According to r2SCAN, YbH2O2Cl (space group P21/m, No. 11) has a cell parameter a of 6.173 Å, a lattice constant b of 3.552 Å, a unit-cell parameter c of 6.619 Å and a β (conventional cell) of 105.5 deg. When it is measured, a = 6.173, b = 3.526, c = 6.541 Å (single crystal, 141 K, single-crystal X-ray diffraction, on the paper's own axes).